Relaxed structures from a DFT study of K on Sc's site in Sc2O3 (Ia-3)

They can include metastable forms and reference structures, such as a clean host or a free molecule. Learned potentials proposed many of the starting structures, and made any amorphous part.

A periodic cell (KO48Sc31, charge +1, atomic moments summing to 0.9 μB), relaxed in r2SCAN with forces of up to 0.26 eV/Å left:
80
Lattice="0 0 -9.8336 0 9.8336 0 9.8336 0 0" pbc="T T T"
Sc 4.899 0 -9.77
Sc 2.446 7.749 -9.817
O 3.684 1.458 -9.101
O 6.312 3.65 -8.927
O 1.399 6.165 -8.915
O 8.336 8.543 -8.892
O 8.921 1.379 -8.589
O 0.931 3.537 -8.619
O 5.853 6.332 -8.571
O 3.964 8.402 -8.579
O 1.08 8.748 -8.618
O 3.63 4.029 -8.475
O 8.534 5.837 -8.497
O 6.236 0.972 -8.422
Sc 4.909 2.475 -7.752
Sc 9.79 7.344 -7.732
Sc 7.735 0.004 -7.414
Sc 2.105 4.89 -7.438
Sc 6.976 4.967 -7.426
K 2.427 0.285 -7.335
Sc 9.647 2.682 -7.174
Sc 4.901 7.442 -7.094
O 8.513 4.074 -6.339
O 3.618 5.857 -6.348
O 6.198 8.947 -6.322
O 5.891 3.581 -6.232
O 0.919 6.198 -6.24
O 8.863 8.477 -6.172
O 4.03 1.599 -6.064
O 1.335 3.406 -5.96
O 8.585 1.36 -5.913
O 6.288 6.254 -5.894
O 3.73 8.46 -5.584
O 1.558 8.892 -5.343
Sc 4.95 4.96 -4.953
Sc 2.476 6.913 -4.991
Sc 4.986 0.139 -4.93
Sc 7.363 2.862 -4.937
Sc 9.83 4.902 -4.912
Sc 7.323 7.719 -4.935
Sc 9.598 0.055 -4.767
Sc 2.588 2.239 -4.795
O 6.416 1.33 -3.979
O 3.541 3.715 -3.965
O 8.432 6.183 -4.01
O 1.497 8.582 -3.921
O 0.972 1.381 -3.704
O 8.894 3.515 -3.656
O 3.989 6.318 -3.652
O 6.223 4.009 -3.561
O 1.281 5.872 -3.561
O 5.859 8.486 -3.645
O 3.693 1.022 -3.453
O 8.528 8.85 -3.477
Sc 4.985 2.511 -2.766
Sc 9.791 7.305 -2.793
Sc 7.708 4.918 -2.466
Sc 6.985 0.006 -2.423
Sc 2.186 0.119 -2.362
Sc 2.821 4.982 -2.446
Sc 9.827 2.476 -2.129
Sc 4.901 7.42 -2.13
O 8.536 0.958 -1.457
O 1.285 4 -1.465
O 6.197 5.874 -1.431
O 0.969 8.469 -1.449
O 3.635 8.929 -1.381
O 5.88 1.412 -1.296
O 4 3.592 -1.331
O 8.887 6.324 -1.315
O 8.444 3.635 -0.973
O 3.519 6.242 -0.961
O 6.299 8.55 -0.958
O 1.364 1.314 -0.933
Sc 2.502 2.85 -0.057
Sc 9.773 9.773 -0.082
Sc 7.366 2.122 -0.024
Sc 0.015 4.938 -0.05
Sc 4.911 4.956 -0.024
Sc 7.341 7.033 -0.025

A periodic cell (KO48Sc31, charge +3, atomic moments summing to 0.9 μB), relaxed in r2SCAN with forces of up to 0.37 eV/Å left:
80
Lattice="0 0 -9.8336 0 9.8336 0 9.8336 0 0" pbc="T T T"
Sc 4.907 0.011 -9.785
O 3.714 1.462 -9.14
O 6.318 3.654 -8.912
O 1.382 6.148 -8.899
O 8.402 8.54 -8.915
O 8.932 1.359 -8.586
O 0.936 3.517 -8.612
O 5.813 6.383 -8.561
O 3.865 8.399 -8.561
O 1.078 8.728 -8.62
O 3.633 4.019 -8.461
O 8.516 5.836 -8.48
O 6.247 0.952 -8.423
Sc 4.921 2.461 -7.746
Sc 9.793 7.276 -7.698
K 2.159 0.63 -7.501
Sc 7.741 0.002 -7.413
Sc 2.111 4.868 -7.434
Sc 6.963 4.96 -7.411
Sc 9.614 2.7 -7.17
Sc 4.896 7.401 -7.091
O 8.49 4.089 -6.323
O 3.62 5.894 -6.335
O 6.143 8.918 -6.329
O 5.879 3.565 -6.222
O 0.929 6.2 -6.204
O 8.913 8.482 -6.168
O 3.988 1.563 -6.105
O 1.314 3.403 -5.954
O 8.572 1.348 -5.912
O 6.274 6.247 -5.898
O 3.428 8.616 -5.541
O 2.139 9.244 -5.339
Sc 5.005 0.175 -4.934
Sc 7.36 2.856 -4.928
Sc 4.956 4.935 -4.94
Sc 9.796 4.885 -4.895
Sc 2.458 6.8 -4.926
Sc 7.308 7.709 -4.936
Sc 9.593 0.046 -4.765
Sc 2.575 2.22 -4.797
O 1.585 8.635 -4.093
O 6.402 1.318 -3.991
O 3.525 3.71 -3.967
O 8.405 6.177 -4
O 0.963 1.358 -3.701
O 8.886 3.506 -3.651
O 5.843 8.487 -3.654
O 6.214 3.997 -3.554
O 3.983 6.307 -3.646
O 3.706 1.019 -3.458
O 1.265 5.89 -3.529
O 8.535 8.854 -3.486
Sc 4.979 2.506 -2.754
Sc 9.74 7.279 -2.77
Sc 7.693 4.897 -2.456
Sc 6.979 0 -2.427
Sc 2.206 0.11 -2.368
Sc 2.822 4.96 -2.429
Sc 9.829 2.474 -2.136
Sc 4.91 7.407 -2.133
O 8.532 0.954 -1.463
O 1.284 3.993 -1.458
O 0.96 8.473 -1.493
O 6.197 5.869 -1.41
O 3.639 8.903 -1.373
O 5.884 1.397 -1.294
O 4.003 3.592 -1.324
O 8.879 6.309 -1.299
O 8.444 3.621 -0.969
O 3.525 6.226 -0.953
O 1.378 1.304 -0.929
O 6.313 8.544 -0.94
Sc 2.498 2.863 -0.073
Sc 9.759 9.807 -0.14
Sc 7.365 2.122 -0.022
Sc 0.002 4.907 -0.042
Sc 4.913 4.936 -0.018
Sc 7.347 7.018 -0.029
Sc 2.408 7.698 -0.045

A periodic cell (KO48Sc31, charge +1, atomic moments summing to 0.9 μB), relaxed in r2SCAN with forces of up to 0.26 eV/Å left:
80
Lattice="0 0 -9.8336 0 9.8336 0 9.8336 0 0" pbc="T T T"
K 0.042 0.06 -9.806
Sc 7.277 2.167 -9.805
Sc 9.825 4.908 -9.828
Sc 7.38 7.024 -9.8
O 3.445 1.256 -8.927
O 6.267 3.634 -8.895
O 1.404 6.165 -8.886
O 8.265 8.427 -8.653
O 0.933 3.467 -8.572
O 5.854 6.289 -8.531
O 4.012 8.428 -8.545
O 6.13 0.936 -8.411
O 8.62 1.619 -8.413
O 3.623 3.975 -8.444
O 8.539 5.751 -8.449
O 1.396 8.594 -8.183
Sc 4.883 2.466 -7.716
Sc 9.717 7.307 -7.64
Sc 2.113 4.892 -7.356
Sc 7.014 4.889 -7.364
Sc 2.847 9.791 -7.346
Sc 7.678 9.827 -7.332
Sc 9.794 2.474 -6.997
Sc 4.941 7.36 -7.015
O 1.268 0.908 -6.37
O 8.53 3.988 -6.273
O 3.634 5.835 -6.321
O 6.204 8.881 -6.284
O 3.971 1.382 -6.223
O 5.84 3.507 -6.205
O 0.928 6.264 -6.203
O 8.884 8.422 -6.1
O 1.39 3.613 -5.861
O 8.45 1.288 -5.79
O 6.326 6.197 -5.843
O 3.559 8.527 -5.846
Sc 2.488 2.111 -4.952
Sc 2.459 7.008 -4.953
Sc 7.366 2.81 -4.903
Sc 4.923 4.918 -4.917
Sc 9.832 4.931 -4.919
Sc 7.367 7.711 -4.878
Sc 4.928 9.825 -4.929
Sc 9.83 9.808 -4.913
O 1.389 8.528 -4.057
O 6.278 1.297 -3.99
O 3.52 3.625 -3.994
O 8.442 6.216 -3.96
O 0.975 1.408 -3.67
O 3.644 0.923 -3.575
O 8.906 3.559 -3.64
O 3.992 6.321 -3.642
O 5.863 8.445 -3.627
O 6.2 3.974 -3.524
O 1.308 5.835 -3.548
O 8.574 8.934 -3.409
Sc 4.893 2.46 -2.821
Sc 0.047 7.351 -2.785
Sc 6.967 0.011 -2.488
Sc 2.839 4.945 -2.48
Sc 7.704 4.947 -2.48
Sc 2.209 9.708 -2.527
Sc 0.098 2.568 -2.227
Sc 4.961 7.361 -2.116
O 8.451 1.248 -1.655
O 1.306 4.04 -1.392
O 6.212 5.853 -1.39
O 1.174 8.258 -1.4
O 3.72 8.882 -1.409
O 1.67 1.405 -1.255
O 5.826 1.394 -1.287
O 4.005 3.556 -1.301
O 8.899 6.287 -1.27
O 8.413 3.601 -0.975
O 3.554 6.197 -0.945
O 6.361 8.563 -0.945
Sc 2.502 2.853 -0.031
Sc 4.925 4.935 -0.003
Sc 2.503 7.668 -0.029
Sc 4.922 9.811 -0.009

A periodic cell (KO48Sc31, charge +1, atomic moments summing to 2.6 μB), relaxed in r2SCAN with forces of up to 0.16 eV/Å left:
80
Lattice="0 0 -9.8336 0 9.8336 0 9.8336 0 0" pbc="T T T"
K 0.024 0.024 -9.812
Sc 9.832 4.913 -9.832
Sc 7.367 7.016 -9.798
Sc 2.51 7.653 -9.822
O 3.468 1.258 -8.915
O 6.272 3.631 -8.901
O 1.411 6.146 -8.887
O 0.929 3.46 -8.572
O 8.248 8.425 -8.641
O 5.849 6.282 -8.534
O 4.034 8.43 -8.544
O 6.148 0.94 -8.422
O 8.616 1.621 -8.418
O 3.625 3.971 -8.446
O 8.541 5.772 -8.443
O 1.412 8.609 -8.206
Sc 4.884 2.466 -7.716
Sc 9.767 7.314 -7.648
Sc 2.117 4.878 -7.363
Sc 7.014 4.89 -7.366
Sc 7.662 0.009 -7.323
Sc 2.837 9.79 -7.348
Sc 9.797 2.479 -6.996
Sc 4.945 7.355 -7.015
O 1.266 0.918 -6.365
O 8.53 3.988 -6.276
O 3.635 5.836 -6.323
O 6.201 8.886 -6.279
O 3.978 1.384 -6.216
O 5.844 3.51 -6.204
O 0.936 6.266 -6.203
O 8.891 8.422 -6.127
O 1.392 3.616 -5.859
O 8.441 1.286 -5.795
O 6.324 6.196 -5.843
O 3.559 8.522 -5.845
Sc 2.477 2.111 -4.954
Sc 7.363 2.814 -4.896
Sc 0.001 4.92 -4.917
Sc 4.92 4.914 -4.917
Sc 2.47 7.005 -4.946
Sc 7.372 7.711 -4.88
Sc 0.001 9.818 -4.913
Sc 4.923 9.826 -4.92
O 1.399 8.532 -4.051
O 6.284 1.296 -3.991
O 3.517 3.626 -3.992
O 8.447 6.21 -3.971
O 0.955 1.407 -3.683
O 3.636 0.926 -3.566
O 8.898 3.556 -3.637
O 1.306 5.838 -3.551
O 3.995 6.316 -3.636
O 5.864 8.441 -3.629
O 6.202 3.983 -3.518
O 8.575 8.908 -3.457
Sc 4.894 2.462 -2.827
Sc 0.045 7.352 -2.809
Sc 7.003 0.023 -2.48
Sc 2.827 4.942 -2.476
Sc 7.716 4.954 -2.471
Sc 2.193 9.75 -2.52
Sc 0.048 2.523 -2.197
Sc 4.96 7.368 -2.116
O 8.435 1.208 -1.617
O 1.298 4.031 -1.398
O 6.213 5.855 -1.39
O 1.188 8.237 -1.4
O 3.7 8.887 -1.408
O 5.801 1.391 -1.295
O 3.999 3.553 -1.307
O 8.907 6.333 -1.267
O 1.638 1.405 -1.228
O 8.421 3.669 -0.955
O 3.559 6.197 -0.942
O 6.363 8.561 -0.938
Sc 7.306 2.18 -0.035
Sc 2.494 2.832 -0.038
Sc 4.922 4.924 -0.004
Sc 4.925 9.817 -0.008

A periodic cell (KO96Sc63, charge -2), relaxed in r2SCAN:
160
Lattice="-9.8336 -9.8336 0 -9.8336 0 -9.8336 0 -9.8336 -9.8336" pbc="T T T"
K -19.664 -19.664 -19.664
O -11.441 -11.252 -18.483
O -13.832 -13.38 -18.367
O -16.028 -15.685 -18.273
Sc -12.652 -14.765 -17.209
Sc -11.981 -9.795 -17.195
Sc -14.731 -12.284 -16.854
Sc -9.872 -7.366 -16.857
O -8.552 -8.884 -16.161
O -16.029 -13.812 -16.147
O -13.467 -10.762 -16.111
O -15.685 -18.273 -16.028
O -13.813 -16.148 -16.029
O -10.754 -11.223 -15.968
O -18.273 -16.028 -15.686
O -13.344 -13.457 -15.68
O -11.216 -8.535 -15.605
Sc -17.208 -12.652 -14.765
Sc -9.83 -9.828 -14.752
Sc -7.38 -7.721 -14.764
Sc -12.284 -16.854 -14.731
Sc -14.746 -14.746 -14.746
Sc -12.278 -11.925 -14.736
O -13.38 -18.367 -13.831
O -16.148 -16.028 -13.813
O -11.22 -13.45 -13.806
O -8.426 -11.121 -13.808
O -13.366 -8.538 -13.806
O -10.762 -16.111 -13.468
O -15.68 -13.344 -13.457
O -8.884 -8.431 -13.459
O -10.773 -6.305 -13.453
O -18.367 -13.832 -13.38
O -8.538 -13.806 -13.366
O -13.806 -11.22 -13.45
O -6.215 -8.894 -13.362
O -13.457 -15.681 -13.344
O -11.115 -10.762 -13.324
Sc -14.765 -17.209 -12.652
Sc -9.825 -12.285 -12.644
Sc -16.854 -14.73 -12.284
Sc -11.926 -14.736 -12.278
Sc -12.643 -9.825 -12.285
Sc -7.723 -9.833 -12.294
Sc -2.809 -9.795 -12.301
Sc -11.946 -4.903 -12.287
Sc -9.795 -17.195 -11.981
Sc -14.736 -12.278 -11.926
Sc -4.903 -12.286 -11.946
Sc -9.834 -7.373 -11.945
O -11.252 -18.482 -11.44
O -18.483 -11.439 -11.251
O -8.535 -15.605 -11.216
O -13.45 -13.806 -11.22
O -15.968 -10.753 -11.224
O -6.208 -10.782 -11.236
O -11.119 -8.892 -11.223
O -8.547 -5.86 -11.242
O -10.763 -13.324 -11.115
O -8.892 -11.223 -11.119
O -4.061 -8.451 -11.132
O -13.807 -8.426 -11.12
O -5.861 -6.301 -11.129
O -10.783 -3.506 -11.115
O -11.223 -15.968 -10.754
O -16.111 -13.467 -10.762
O -6.305 -13.452 -10.773
O -13.324 -11.115 -10.763
O -3.506 -11.116 -10.783
O -8.444 -8.548 -10.775
O -11.236 -6.209 -10.783
Sc -7.366 -16.856 -9.873
Sc -2.472 -7.686 -9.871
Sc -9.828 -14.751 -9.83
Sc -12.285 -12.644 -9.825
Sc -17.196 -11.981 -9.796
Sc -7.374 -11.944 -9.834
Sc -14.752 -9.83 -9.828
Sc -9.834 -9.834 -9.834
Sc -4.916 -9.837 -9.84
Sc -12.294 -7.723 -9.833
Sc -7.382 -7.023 -9.842
Sc -9.839 -4.916 -9.838
Sc -4.917 -4.917 -9.834
Sc -12.3 -2.81 -9.795
O -8.431 -13.459 -8.884
O -11.224 -11.119 -8.892
O -16.162 -8.551 -8.884
O -6.343 -8.552 -8.905
O -13.362 -6.215 -8.894
O -3.557 -6.2 -8.905
O -8.444 -3.7 -8.913
O -8.884 -16.161 -8.552
O -8.905 -6.343 -8.553
O -13.806 -13.366 -8.538
O -15.605 -11.216 -8.536
O -5.86 -11.241 -8.547
O -10.775 -8.444 -8.548
O -11.132 -4.061 -8.451
O -11.121 -13.807 -8.426
O -8.549 -10.775 -8.445
O -13.459 -8.885 -8.431
O -3.7 -8.914 -8.444
O -1.186 -8.225 -8.414
O -6.217 -5.861 -8.447
O -8.414 -1.186 -8.225
Sc -9.833 -12.294 -7.723
Sc -14.765 -7.38 -7.721
Sc -4.931 -7.389 -7.742
Sc -9.871 -2.472 -7.687
Sc -7.721 -14.764 -7.38
Sc -16.857 -9.872 -7.366
Sc -11.945 -9.834 -7.374
Sc -7.024 -9.842 -7.382
Sc -7.742 -4.931 -7.389
Sc -2.814 -4.937 -7.383
Sc -9.842 -7.382 -7.024
Sc -4.902 -2.459 -7.015
O -13.452 -10.773 -6.305
O -8.553 -8.905 -6.343
O -11.129 -5.861 -6.302
O -1.3 -5.835 -6.287
O -6.21 -3.986 -6.323
O -8.894 -13.362 -6.214
O -10.783 -11.236 -6.209
O -5.861 -8.448 -6.218
O -3.987 -6.323 -6.21
O -8.905 -3.557 -6.2
O -6.302 -11.129 -5.861
O -11.241 -8.547 -5.86
O -8.447 -6.218 -5.861
O -3.519 -3.639 -5.854
O -6.287 -1.3 -5.836
Sc -12.287 -11.946 -4.903
Sc -9.837 -9.84 -4.916
Sc -4.917 -9.834 -4.917
Sc -7.389 -7.742 -4.931
Sc -2.459 -7.015 -4.902
Sc -9.833 -4.917 -4.917
Sc -4.922 -4.921 -4.922
Sc 0 -4.917 -4.917
Sc -7.383 -2.813 -4.937
Sc -4.917 0 -4.917
O -8.451 -11.132 -4.061
O -6.324 -6.21 -3.987
O -1.394 -3.639 -3.981
O -8.914 -8.444 -3.7
O -6.2 -8.905 -3.557
O -5.854 -3.519 -3.639
O -3.982 -1.394 -3.639
O -11.115 -10.783 -3.506
O -3.639 -5.854 -3.52
Sc -9.795 -12.301 -2.81
Sc -4.937 -7.383 -2.814
Sc -7.687 -9.871 -2.472
Sc -7.015 -4.902 -2.459
O -3.639 -3.982 -1.395
O -5.835 -6.286 -1.301
O -8.224 -8.414 -1.186
Sc -4.917 -4.916 0

A periodic cell (KO96Sc63, charge -1, atomic moments summing to 0.8 μB), relaxed in r2SCAN:
160
Lattice="-9.8336 -9.8336 0 -9.8336 0 -9.8336 0 -9.8336 -9.8336" pbc="T T T"
O -11.438 -11.249 -18.475
O -13.83 -13.378 -18.369
O -16.03 -15.686 -18.273
Sc -12.653 -14.763 -17.206
Sc -11.991 -9.778 -17.18
Sc -14.737 -12.285 -16.854
Sc -9.869 -7.362 -16.853
O -8.554 -8.889 -16.168
O -16.031 -13.814 -16.15
O -13.468 -10.763 -16.112
O -15.686 -18.272 -16.032
O -13.816 -16.147 -16.032
O -10.762 -11.226 -15.981
O -18.272 -16.03 -15.689
O -13.348 -13.458 -15.682
O -11.215 -8.535 -15.608
Sc -17.208 -12.652 -14.766
Sc -7.378 -7.721 -14.763
Sc -12.29 -16.855 -14.737
Sc -14.749 -14.745 -14.745
Sc -12.289 -11.931 -14.734
Sc -9.828 -9.825 -14.747
O -13.379 -18.368 -13.831
O -16.149 -16.031 -13.816
O -11.221 -13.45 -13.809
O -8.428 -11.121 -13.809
O -13.366 -8.538 -13.806
O -10.765 -16.112 -13.471
O -15.682 -13.345 -13.458
O -13.807 -11.22 -13.451
O -8.886 -8.433 -13.463
O -10.772 -6.305 -13.453
O -18.368 -13.831 -13.379
O -8.539 -13.809 -13.363
O -6.214 -8.894 -13.363
O -13.459 -15.682 -13.348
O -11.113 -10.763 -13.334
Sc -14.765 -17.207 -12.65
Sc -9.825 -12.287 -12.643
Sc -16.854 -14.734 -12.286
Sc -11.933 -14.733 -12.284
Sc -12.642 -9.824 -12.287
Sc -7.721 -9.833 -12.293
Sc -2.817 -9.8 -12.306
Sc -11.944 -4.906 -12.289
Sc -9.811 -17.184 -11.989
Sc -14.733 -12.284 -11.929
Sc -4.905 -12.289 -11.945
Sc -9.834 -7.373 -11.944
O -11.251 -18.483 -11.437
O -18.481 -11.437 -11.251
O -8.537 -15.622 -11.221
O -13.451 -13.807 -11.221
O -15.97 -10.757 -11.225
O -6.203 -10.782 -11.235
O -11.119 -8.892 -11.225
O -8.547 -5.857 -11.239
O -10.763 -13.329 -11.115
O -8.892 -11.224 -11.12
O -4.053 -8.451 -11.131
O -13.807 -8.427 -11.12
O -5.861 -6.303 -11.128
O -10.781 -3.501 -11.111
O -11.228 -15.974 -10.761
O -16.111 -13.469 -10.764
O -6.306 -13.455 -10.773
O -13.326 -11.114 -10.765
O -3.494 -11.113 -10.776
O -8.442 -8.548 -10.777
O -11.234 -6.205 -10.779
Sc -7.359 -16.844 -9.862
Sc -2.481 -7.682 -9.865
Sc -9.831 -14.748 -9.831
Sc -12.287 -12.643 -9.824
Sc -17.185 -11.985 -9.803
Sc -7.375 -11.945 -9.835
K -19.663 -9.831 -9.832
Sc -14.746 -9.832 -9.83
Sc -9.834 -9.834 -9.834
Sc -4.921 -9.835 -9.837
Sc -12.292 -7.722 -9.832
Sc -7.38 -7.024 -9.843
Sc -9.837 -4.919 -9.836
Sc -4.917 -4.917 -9.834
Sc -12.308 -2.823 -9.806
O -8.434 -13.462 -8.888
O -11.225 -11.119 -8.89
O -16.173 -8.553 -8.891
O -6.341 -8.553 -8.902
O -13.362 -6.212 -8.894
O -3.556 -6.198 -8.903
O -8.439 -3.694 -8.906
O -8.886 -16.166 -8.556
O -8.904 -6.338 -8.552
O -13.806 -13.364 -8.539
O -15.614 -11.216 -8.536
O -5.86 -11.24 -8.547
O -10.775 -8.443 -8.547
O -11.12 -13.809 -8.428
O -8.549 -10.775 -8.442
O -13.464 -8.885 -8.432
O -3.697 -8.909 -8.442
O -1.186 -8.229 -8.415
O -6.216 -5.86 -8.447
O -11.13 -4.045 -8.446
O -8.414 -1.185 -8.228
Sc -9.833 -12.294 -7.723
Sc -14.762 -7.377 -7.722
Sc -4.934 -7.383 -7.738
Sc -9.856 -2.483 -7.678
Sc -7.723 -14.761 -7.378
Sc -16.849 -9.867 -7.36
Sc -11.946 -9.834 -7.374
Sc -7.025 -9.843 -7.38
Sc -7.734 -4.935 -7.383
Sc -2.813 -4.933 -7.381
Sc -9.843 -7.38 -7.024
Sc -4.902 -2.46 -7.017
O -13.453 -10.773 -6.304
O -8.554 -8.904 -6.333
O -11.128 -5.858 -6.303
O -1.299 -5.835 -6.287
O -6.208 -3.985 -6.318
O -8.895 -13.362 -6.214
O -10.781 -11.234 -6.204
O -5.86 -8.446 -6.216
O -3.986 -6.321 -6.208
O -8.902 -3.556 -6.196
O -6.302 -11.128 -5.86
O -11.239 -8.546 -5.857
O -8.446 -6.217 -5.858
O -3.518 -3.636 -5.851
O -6.287 -1.299 -5.836
Sc -12.289 -11.946 -4.904
Sc -9.839 -9.842 -4.92
Sc -4.917 -9.833 -4.917
Sc -7.379 -7.736 -4.933
Sc -2.459 -7.015 -4.901
Sc -9.833 -4.917 -4.917
Sc -4.919 -4.921 -4.921
Sc 0 -4.917 -4.917
Sc -7.377 -2.812 -4.93
Sc -4.917 0 -4.916
O -8.451 -11.131 -4.059
O -6.32 -6.209 -3.985
O -1.394 -3.636 -3.978
O -8.905 -8.442 -3.687
O -6.199 -8.904 -3.555
O -5.851 -3.52 -3.634
O -3.98 -1.395 -3.635
O -11.112 -10.778 -3.5
O -3.636 -5.853 -3.517
Sc -9.798 -12.305 -2.813
Sc -4.931 -7.382 -2.812
Sc -7.677 -9.888 -2.487
Sc -7.014 -4.904 -2.461
O -3.637 -3.981 -1.394
O -5.837 -6.289 -1.298
O -8.226 -8.417 -1.194
Sc -4.917 -4.917 0

A periodic cell (KO48Sc31, charge -1, net moment 1 μB), relaxed in HSE06:
80
Lattice="0 0 -9.8336 0 9.8336 0 9.8336 0 0" pbc="T T T"
Sc 9.819 4.924 -9.823
Sc 7.377 7.043 -9.781
Sc 2.477 7.667 -9.793
O 3.408 1.274 -8.935
O 6.262 3.633 -8.898
O 1.39 6.131 -8.903
O 8.255 8.432 -8.653
O 0.949 3.476 -8.559
O 3.619 3.981 -8.462
O 5.848 6.282 -8.528
O 4.045 8.45 -8.535
O 6.112 0.941 -8.44
O 8.637 1.605 -8.41
O 8.537 5.787 -8.444
O 1.415 8.646 -8.233
Sc 4.886 2.447 -7.738
Sc 9.796 7.369 -7.682
Sc 7.685 0.036 -7.367
Sc 2.083 4.892 -7.382
Sc 7.013 4.897 -7.382
Sc 2.795 9.78 -7.362
Sc 9.784 2.46 -7.011
Sc 4.947 7.383 -7.018
O 1.273 0.943 -6.281
O 8.52 3.987 -6.277
O 3.624 5.841 -6.325
O 6.216 8.896 -6.283
O 3.966 1.389 -6.226
O 5.834 3.518 -6.215
O 0.928 6.264 -6.211
O 8.908 8.457 -6.129
O 8.45 1.301 -5.764
O 1.378 3.62 -5.848
O 6.312 6.203 -5.847
O 3.562 8.519 -5.843
Sc 2.457 6.993 -4.96
Sc 4.937 0.001 -4.939
Sc 2.469 2.104 -4.935
Sc 7.355 2.823 -4.908
Sc 4.915 4.92 -4.92
Sc 9.825 4.926 -4.93
Sc 7.389 7.737 -4.897
Sc 9.806 9.823 -4.902
O 1.387 8.521 -4.075
O 6.275 1.314 -3.99
O 3.521 3.626 -3.984
O 8.442 6.207 -3.976
O 3.646 0.912 -3.589
O 0.991 1.4 -3.555
O 8.879 3.562 -3.635
O 1.3 5.832 -3.559
O 3.979 6.314 -3.633
O 5.862 8.449 -3.634
O 6.196 3.99 -3.524
O 8.556 8.888 -3.471
Sc 4.891 2.449 -2.82
Sc 0.031 7.355 -2.808
Sc 2.227 9.649 -2.559
Sc 7.014 0.044 -2.46
Sc 2.817 4.942 -2.464
Sc 7.709 4.967 -2.45
Sc 9.747 2.545 -2.162
Sc 4.957 7.382 -2.105
O 8.4 1.202 -1.59
O 1.287 3.996 -1.39
O 6.21 5.87 -1.385
O 1.206 8.217 -1.433
O 3.711 8.873 -1.402
O 1.708 1.381 -1.306
O 5.769 1.391 -1.295
O 3.992 3.575 -1.31
O 8.889 6.349 -1.276
O 8.416 3.713 -0.942
O 3.561 6.199 -0.938
O 6.348 8.563 -0.944
K 0.04 0.035 -0.017
Sc 7.338 2.153 -0.02
Sc 2.502 2.89 -0.015
Sc 4.933 4.935 -0.008
Sc 4.912 9.828 -0.006

A periodic cell (KO48Sc31, charge -2), relaxed in HSE06 with forces of up to 0.16 eV/Å left:
80
Lattice="0 0 -9.8336 0 9.8336 0 9.8336 0 0" pbc="T T T"
K 0.002 0.004 -9.832
Sc 7.372 7.025 -9.789
Sc 2.468 7.683 -9.804
O 3.483 1.277 -8.89
O 6.268 3.626 -8.905
O 1.392 6.133 -8.902
O 0.945 3.483 -8.56
O 8.226 8.409 -8.643
O 3.625 3.974 -8.452
O 5.843 6.271 -8.526
O 4.053 8.44 -8.54
O 6.131 0.933 -8.443
O 8.636 1.607 -8.408
O 8.536 5.779 -8.443
O 1.426 8.636 -8.228
Sc 4.89 2.439 -7.739
Sc 9.798 7.364 -7.688
Sc 7.681 0.032 -7.368
Sc 2.095 4.891 -7.397
Sc 7.013 4.887 -7.384
Sc 2.808 9.786 -7.374
Sc 9.784 2.463 -7.027
Sc 4.944 7.379 -7.017
O 1.276 0.946 -6.353
O 8.521 3.99 -6.272
O 3.628 5.845 -6.318
O 6.205 8.901 -6.273
O 3.972 1.384 -6.209
O 5.845 3.518 -6.206
O 0.93 6.27 -6.209
O 8.899 8.44 -6.137
O 1.384 3.626 -5.862
O 8.44 1.295 -5.782
O 6.315 6.203 -5.849
O 3.562 8.523 -5.846
Sc -0.001 0 -4.919
Sc 4.916 0 -4.919
Sc 2.438 2.097 -4.943
Sc 7.379 2.817 -4.891
Sc -0.001 4.917 -4.919
Sc 4.916 4.917 -4.92
Sc 2.452 7.014 -4.948
Sc 7.393 7.737 -4.895
O 1.392 8.537 -4.057
O 6.27 1.309 -3.992
O 3.518 3.63 -3.99
O 8.448 6.207 -3.977
O 0.932 1.394 -3.702
O 3.626 0.931 -3.566
O 8.899 3.563 -3.63
O 1.31 5.845 -3.565
O 3.986 6.314 -3.632
O 5.858 8.448 -3.629
O 6.203 3.987 -3.521
O 8.555 8.886 -3.487
Sc 4.888 2.452 -2.822
Sc 0.046 7.371 -2.81
Sc 7.024 0.047 -2.463
Sc 2.816 4.944 -2.456
Sc 2.148 9.801 -2.473
Sc 7.737 4.943 -2.442
Sc 0.031 2.469 -2.153
Sc 4.942 7.394 -2.099
O 8.407 1.194 -1.608
O 1.294 4.055 -1.394
O 6.206 5.859 -1.387
O 1.193 8.228 -1.428
O 3.697 8.899 -1.397
O 5.778 1.393 -1.298
O 3.989 3.563 -1.313
O 8.886 6.35 -1.279
O 1.607 1.427 -1.199
O 8.437 3.698 -0.937
O 3.562 6.206 -0.935
O 6.348 8.556 -0.949
Sc 2.46 2.809 -0.05
Sc 7.364 2.149 -0.034
Sc 4.916 4.917 -0.002
Sc 9.831 4.916 -0.002
Sc 4.915 9.832 -0.003
